Simulation summary

Within HSE06, HgZn₂Te₃ (#156) is found to have an atomic volume of 31.1 Å³/atom. Experimentally, CoB (Pnma) has a volume of 7.86 Å³/atom (diffraction). cobalt monoboride (#62) was studied in HISS, where its atomic volume equals 7.3 Å³/atom. MoTlOCl₄ (#5) (-1.5% (100) biaxial strain) was studied in r²SCAN+rVV10, where its a-axis length equals 11.93 Å, its b lattice parameter equals 3.981 Å, its c-axis lattice parameter equals 7.223 Å, its D_calc equals 4.682 g cm⁻³, its average nearest-neighbour interatomic distance equals 2.285 Å and its distance from oxygen to the closest atom in its first coordination shell equals 1.694 Å. Within HSE06, ordered ZnS₀.₂Te₀.₈ (#119) is found to have a calculated VBM–CBM gap of 2.08 eV. Within MS-PBEl, Er₂BiTe (#166) (under 1.5 GPa) is found to have a magnetic moment per atom of 1.31 μ_B/atom. ScAgSi (#187) was studied in HSE06 (remark: without LO-TO splitting), where its maximum zone-center phonon frequency (no LO-TO splitting) equals 318 cm⁻¹. Within PBEsol, Sc₂InAlN₄ (#12) is found to have an E_form of -1.26 eV/atom. CsYSe₂ (#164) was studied in SCAN (remark: doubtful: it includes the strain energy of another functional's geometry), where its E_form equals -1.97 eV/atom. Within r2SCAN, CaPd₂Zn₂ (#139) is found to have a D_calc of 6.822 g cm⁻³, an average nearest-neighbour interatomic distance of 2.654 Å, an a-axis length of 4.092 Å, a c-axis lattice parameter of 11.16 Å and an average Pd-site bond length (5 nearest neighbors) of 2.544 Å. Within r2SCAN, LiScS₂ (#141) is found to have an E_form of -2.02 eV/atom. Within PET-OMat-S (machine-learned potential), Co₃Al₂Ge₂ (#71) is found to have a compression modulus of 146 GPa. SrLaAg₂Sb₂ (#164) was studied in PBEsol, where its E_form equals -0.76 eV/atom. Within LDA, CSi₇ (#115) is found to have a near-Fermi-level density of states (DOS, window half-width ≈ 0.2 eV) of 0.046 states/eV per atom. Within revTPSS, ruthenium monoboride (#194) is found to have a calculated VBM–CBM gap of 0.00 eV. InAl₃PAs₃ (#25) (-3% uniaxial deformation along [010], cell otherwise fixed) was studied in r²SCAN+D3(BJ)-ATM, where its strain energy per atom equals 9.661 meV/atom and its applied uniaxial stress (σ > 0 for tension) equals -4.532 GPa. Within HSE06, Cd₃SSeTe (#156) is found to have a calculated Eg (direct) of 0.901 eV. Within PET-OMat-S (machine-learned potential), InGaAsBi (#115) is found to have a GH of 19.97 GPa, a VRH-averaged elastic modulus E of 51.32 GPa, an elastic stiffness constant C11 of 67.56 GPa, an elastic stiffness constant C12 of 20.45 GPa, an elastic stiffness constant C13 of 31.13 GPa and an elastic stiffness constant C33 of 56.87 GPa. HfPd (#63) was studied in r2SCAN, where its electron-phonon resistivity at 300 K equals 37.0 μΩ-cm. Experiment gives GaSe (P63mc) a band gap of 3.5 eV (film, 1 layer, 77 K, scanning tunnelling spectroscopy). 4H-gallium(II) selenide (uniaxially strained by -2% along [11̄00]) was studied in r²SCAN+D3(BJ), where its calculated Eg (direct) equals 1.658 eV. Within PET-OMat-S (machine-learned potential), TiV₃C₄ (#25) is found to have an E_form of 0.01 eV/atom. Within MS1, MgLa₂ZrO₆ (#12) (remark: doubtful) is found to have a hole effective mass (harmonic mean over directions) of 2.003 m0. ordered Ge₀.₅Si₂.₅C (#38) (under 3 GPa) was studied in PBEsol, where its frequency of the lowest Γ-point optical mode (negative values denote imaginary frequencies) equals 68.48 cm⁻¹. Within rVV10, CoSbS4 (C2/m) is found to have an E_form of -0.37 eV/atom. Within HSE06, AgBSe₂ (#9) (under 4 GPa) is found to have a calculated Eg (direct) of 1.998 eV.